DFT results

With SevenNet-0 (machine-learned potential), we obtain for BaCeAuTe3 in Cmcm a lowest zone-centre optic mode frequency (negative when imaginary) of 17.38 cm⁻¹.
With DFT-r2SCAN, we obtain for Cu3Au-type Pt3In (uniaxial [110] strain of -1.6%) a volume per atom of 16.1 Å^3/atom. As measured, unstrained Pt3In (Pm-3m) has a volume of 15.86 Å³/atom (diffraction).
With LAK, we obtain for Tl4MnHfF12 in R-3m (under 6 GPa pressure) a magnetization M of 0.17 μB per atom.
Calculations on Co2PtCu4 in Imm2 with DFT-HSE06 yield a magnetization M of 0.67 μB per atom.
Calculations on Ta2CoIrGe2 in Pmc2_1 ((100) in-plane biaxial strain of +2.4%) with DFT-PBEsol yield a ΔE vs. the undeformed cell of 16.18 meV/atom and an average in-plane normal stress (+ tensile, − compressive) of 7.194 GPa.
Calculations on C17H22B10 in P-1 (at 1 GPa) with DFT (LDA) yield an effective mass of electrons of 3.83 m₀.
Calculations on Zr2Au2C in R-3m with DFT-HSE06 yield a calculated band gap of 0.00 eV.
With HSE06+D3(BJ), we obtain for InSbSSe2 in P3m1 (uniaxial [11-20] strain of -1%) a calculated direct gap Eg,dir of 0.924 eV, a harmonic mean of the directional hole effective masses of 0.506 m₀ and a median energy of optical excitations of 3.720 eV.
With DFT-r2SCAN, we obtain for Zr2MnIr2NiAl2 in Fmm2 a near-Fermi-level density of states (DOS, window half-width ≈ 0.4 eV) of 0.452 states/eV per atom.
Calculations on ScTiZr6 in P-6m2 with BEEF-vdW yield a volume per atom of 22.7 Å^3/atom.
With r2SCAN+rVV10, we obtain for C4H5ClN2O4 in P2_1/c (under 3 GPa pressure) an effective mass of electrons of 3.20 m₀.
With GAM, we obtain for Fe5CoNi in Cm ((100) in-plane biaxial strain of -3%) a magnetization M of 2.39 μB per atom.
With DFT (LDA), we obtain for Sr6ZnAl in Cmmm a near-Fermi-level density of states (DOS, window half-width ≈ 0.2 eV) of 0.732 states/eV per atom.
With TASK, we obtain for Ga4AlP5 in I-4m2 a calculated direct gap Eg,dir of 2.350 eV.
With PET-OMat-S (machine-learned potential), we obtain for Gd3S2F4 in I4/mmm a volume per atom of 16.9 Å^3/atom.
Calculations on Rb3Nb2S11 in C2/c (at the lattice parameters of K3Nb2S11) with DFT-HSE06 (remark: doubtful: the differences between the cells may be largely numerical noise or rounding) yield an effective mass of electrons of 3.76 m₀.
With DFT-PBEsol, we obtain for Ti7In4 in R-3m (uniaxial [0001] strain of -0.5%) a near-Fermi-level density of states (DOS, window half-width ≈ 0.4 eV) of 1.353 states/eV per atom, a ΔE vs. the undeformed cell of 0.320 meV/atom and an axial stress under uniaxial loading (tensile positive) of -1.031 GPa.
With PET-OMAD-S (machine-learned potential), we obtain for CaSn2Bi2 in R-3m a polycrystalline shear modulus in the Voigt-Reuss-Hill approximation of 19.83 GPa, a Young's modulus (Voigt–Reuss–Hill average) of 50.54 GPa, a C11 of 71.26 GPa, a C12 of 25.46 GPa, a C13 of 27.61 GPa and a C33 of 42.20 GPa.
Calculations on Sn2VMo2Se10 in P-3m1 with rVV10 yield a volume per atom of 23.5 Å^3/atom.
With vdW-DF-C09, we obtain for W2CoPtSi2 in R-3m a calculated band gap of 0.00 eV.
Calculations on Rh3Ni3Ag2Al8 in P4/mmm with BEEF-vdW yield a volume per atom of 13.9 Å^3/atom.
Calculations on CsRbMnCl4Br2 in I-4m2 with PBEsol+DMFT yield a max. long-lived d moment (PM state) of 3.304 μB and a largest instantaneous d-shell moment m_inst of 3.511 μB.
With PET-OMat-S (machine-learned potential), we obtain for LaLiCu2Ni2 in P-3m1 a volume per atom of 15.8 Å^3/atom.
Calculations on Zr2BiSb3 in Fmm2 with MS1 yield a near-Fermi-level density of states (DOS, window half-width ≈ 0.2 eV) of 0.244 states/eV per atom.